Simulation summary

Formula & Symmetry & Case & observed & Theory & Remark & Result \\
\hline
LiMg2La & Fm-3m & - & - & DFT-r2SCAN & - & electronic DOS in a window of about ±0.2 eV centered on the Fermi energy 0.626 states/eV per atom; Fermi-surface average of vF 3.508 10⁵ m/s \\
AgIn2F7 & R-3m & -0.75% uniaxial strain parallel to [0001] & - & DFT-HSE06 & - & calculated electronic band gap 2.82 eV \\
rock salt magnesium monoxide & - & - & band gap = 8.0 eV (probably optical gap) & HSEsol & - & calculated Eg^dir 6.378 eV \\
Ta3Mo5 & Imm2 & at 2 gigapascals & - & DFT-r2SCAN & - & electronic DOS in a window of about ±0.2 eV centered on the Fermi energy 0.470 states/eV per atom \\
Ge3Sn3Se4Te2 & C2/m & - & - & DFT-PBEsol & - & cell volume per atom 25.7 Å³/atom \\
Ag2In4BiSbS4 & C222 & - & - & DFT-PBEsol & - & calculated electronic band gap 0.00 eV \\
Be3ZnSTe3 & R3m & - & - & PET-OMat-S (machine-learned potential) & - & polycrystalline shear modulus in the Voigt-Reuss-Hill approximation 36.04 GPa; aggregate Young's modulus Y (VRH) 89.28 GPa; elastic stiffness c11 109.0 GPa; elastic stiffness c12 31.64 GPa; elastic stiffness c13 27.99 GPa; elastic stiffness c33 119.0 GPa \\
Sn5SSe5Te4 & P3m1 & - & - & MN15-L & - & electronic DOS in a window of about ±0.4 eV centered on the Fermi energy 0.204 states/eV per atom \\
Mg2Zn4Se4TeS & Cm & - & - & M06-SX & - & calculated electronic band gap 2.72 eV \\
K2NiF4-type dicalcium germanate & - & -0.75% (001) biaxial strain & unstrained Ca2GeO4 (Pnma): volume = 14.46 Å³/atom (295 K, diffraction) & rigid-ion Morse (force field) & - & cell volume per atom 11.6 Å³/atom \\
C22H24Se4 & P-1 & in the C22H24S4 lattice & - & r²SCAN+D3(BJ) & - & average nearest-neighbor distance 1.216 Å; avg. NN distance at the Se site (2 neighbors) 1.893 Å \\
Ag2In2GaSn3 & C222 & under biaxial strain of +2% in the (100) plane, other dimensions fixed & - & PBEsol+D3(BJ) & doubtful & electronic DOS in a window of about ±0.2 eV centered on the Fermi energy 0.353 states/eV per atom \\
Sr2BiI & P4/mmm & P2/m-ordered, unlike-pair fraction 67% & - & WC & - & calculated electronic band gap 0.00 eV \\
CsRbCd2Bi2 & P4mm & - & - & PET-MAD-S 1.6 (machine-learned potential) & - & elastic stiffness c44 7.58 GPa; Poisson's ratio from the Hill-averaged bulk and shear moduli 0.253; polycrystalline longitudinal sound velocity 2.167 km s⁻¹; speed of sound (shear waves, polycrystal) 1.246 km s⁻¹; elastic Debye temperature θD 122.8 K \\
FeCo4In5 & P4/mmm & - & - & r²SCAN+rVV10 & doubtful: it includes the strain energy of another functional's geometry & E_form 0.18 eV per atom \\
CrCoPt2 & P4/mmm & - & - & DFT-r2SCAN & - & magnetization M 1.29 μB/atom \\
In3Al3P5Sb & P3m1 & +3% (10-10) biaxial strain & - & MACE-MPA-0 (machine-learned potential) & - & cell volume per atom 25.5 Å³/atom \\
BaCaTaNbO6 & F-43m & +1% uniaxial strain parallel to [001] & - & optB88-vdW & - & calculated electronic band gap 0.00 eV \\
B3N2Sb & Fmm2 & - & - & vdW-DF & - & calculated electronic band gap 0.00 eV \\
Sr6CTeCl6 & P4/mmm & - & - & SevenNet-0 (machine-learned potential) & - & cell volume per atom 31.6 Å³/atom \\
GaAl3P4 & Pmm2 & +0.75% (100) biaxial strain & - & DFT-PBEsol & - & lowest zone-center optical phonon frequency (negative if imaginary) 99.41 1/cm; mean clamped-ion dielectric constant 8.918; directionally averaged long-wavelength refractive index 2.986 \\
Mg10N4SeS3 & P1 & - & - & PET-OMAD-S (machine-learned potential) & - & lowest zone-center optical phonon frequency (negative if imaginary) 93.73 1/cm \\
HgCd3S3Te & R3m & - & - & DFT (LDA) & doubtful: it includes the strain energy of another functional's geometry & E_form -0.51 eV per atom \\
SbNi2GaO6 & R3 & - & - & DFT-PBEsol & - & E_form -1.25 eV per atom \\